Simulation summary

At the GFN1-xTB (tight binding) level, As3 Ga1 In4 P2 (R3m, #160) (under an applied pressure of 3 GPa) (remark: without LO-TO splitting) shows a maximum zone-center phonon frequency (no LO-TO splitting) of 369 cm⁻¹.
According to HSE06 hybrid DFT, Cs2 Mg1 Pb1 S1 Se3 (Cm, #8) has a density of 4.717 g cm⁻³, a mean distance to the closest neighbouring atom of 2.816 Å, a lattice constant a of 7.111 Å, a b-axis length of 12.15 Å, a c-axis lattice parameter of 7.185 Å and a lattice angle β of the conventional cell of 119.6 degrees.
At the BEEF-vdW level, Cu1 Hf1 Sc2 (P4/mmm, #123) shows a Debye temperature (elastic) of 295.9 K.
According to r2SCAN meta-GGA, Co4MnNi3B4 (Amm2) has a density of 8.049 g cm⁻³, a mean distance to the closest neighbouring atom of 2.077 Å, a lattice constant a of 4.216 Å, a b-axis length of 7.093 Å, a c-axis lattice parameter of 7.036 Å and an avg. distance from Ni to its 15 NNs of 2.464 Å.
At the MEAM (force field) level, TiAl3-type VPt3 (+1.5% [110] uniaxial strain, lateral dimensions fixed) shows a lowest zone-center optical phonon frequency (negative if imaginary) of 115.0 cm⁻¹.
According to N12, Mo1 S5 Te1 V2 (P3m1, #156) (lattice parameters set to W2MoS5Te values) has a mean density of states in a window of roughly ±0.2 eV centred on EF of 0.510 states/eV per atom, a spin polarization around the Fermi energy of -38.83 % and a highest spin moment of any atom of 0.680 μB.
At the DD-RSH-CAM level, Al1 F4 Ga3 S4 (P3m1, #156) shows a calculated lowest direct bandgap of 5.805 eV.
At the HSE06 hybrid DFT level, Br1 Cl1 H4 O2 V1 (Cm, #8) (remark: not the ground state) shows an average electron effective mass of 0.41 mₑ.
According to DFT (PBEsol), beta-cristobalite SiO2 (I-42d) (-2% uniaxial strain along [110]) has a volume of 15.0 A^3/atom. Measurements on unstrained SiO2 (P3221) find a volume of 12.54 Å³/atom (diffraction).
At the HSE06 hybrid DFT level, ZnHg3S4 (I-42m) shows an enthalpy of formation of -0.42 eV/atom.
At the rSCAN level, ZrNbSi (Ima2) shows a volume of 17.7 A^3/atom.
According to DFT-LDA, rutile VO2 (P4_2/mnm, #136) (+1% axial strain in the [110] direction) has a mean density of states in a window of roughly ±0.2 eV centred on EF of 0.639 states/eV per atom, a spin polarization around the Fermi energy of 57.00 % and a highest spin moment of any atom of 0.745 μB.
At the MACE-MPA-0 (machine-learned potential) level, NaKSe (R-3m) shows a lowest zone-center optical phonon frequency (negative if imaginary) of -113.6 cm⁻¹.
According to DFT-LDA, Cd1 Hg4 S3 Te2 (R3m, #160) (remark: doubtful: it includes the strain energy of another functional's geometry) has an enthalpy of formation of -0.19 eV/atom.
At the DFT (PBEsol) level, C1 Cd2 Sc2 (R-3m, #166) (remark: without LO-TO splitting) shows a maximum zone-center phonon frequency (no LO-TO splitting) of 493 cm⁻¹.
At the r2SCAN+D3(BJ) level, Hf1 Se2 (R-3m, #166) (biaxial ε∥ = -1.5%, (0001) plane) shows a volume of 25.1 A^3/atom.